Simulation summary

monoclinic TiK2Br4I2 [C2/m, monoclinic] was studied in SevenNet-l3i5 (machine-learned potential), where its cell volume per atom equals 36.9 Å^3/atom.

Within r2SCAN+D3(BJ), monoclinic C6H10Br2N2Pt [P21/c, monoclinic] is found to have a cell volume per atom of 11.6 Å^3/atom. Experimentally, it has a volume of 12.18 Å³/atom (190 K, diffraction).

Within DFT-r2SCAN, tetragonal ZnMg2Se2Te [I-4m2, tetragonal] is found to have a cell volume per atom of 27.3 Å^3/atom.

monoclinic SnPbSTe [P21/m, monoclinic] was studied in DFT-r2SCAN, where its cell volume per atom equals 29.7 Å^3/atom.

Within MACE-MPA-0 (machine-learned potential), rhombohedral RuKO3 [R-3, rhombohedral] is found to have a cell volume per atom of 15.5 Å^3/atom.

Within DFT-r2SCAN, orthorhombic Fe2MnSiGe [Pmm2, orthorhombic] is found to have a cell volume per atom of 13.3 Å^3/atom.

orthorhombic Zn3MgSe2Te2 [Cmm2, orthorhombic] was studied in PET-MAD-S 1.6 (machine-learned potential), where its cell volume per atom equals 26.6 Å^3/atom.

NaBaVF6 [P312] was studied in DFT (LDA), where its cell volume per atom equals 15.1 Å^3/atom.

orthorhombic SNF3 [Pnma, orthorhombic] (at a pressure of 6 GPa) was studied in rev-vdW-DF2, where its cell volume per atom equals 11.9 Å^3/atom.

Within PET-OMat-S (machine-learned potential), chalcopyrite cadmium germanium arsenide (-0.75% (110) biaxial strain) is found to have a cell volume per atom of 26.2 Å^3/atom.

cubic VCo [Pm-3m, cubic] (+1% uniaxial deformation along [110]) was studied in OFR2, where its cell volume per atom equals 11.8 Å^3/atom.

tetragonal MgK2Cl2I2 [I4/mmm, tetragonal] (at a pressure of 1.5 GPa) was studied in DFT-HSE06, where its cell volume per atom equals 30.4 Å^3/atom.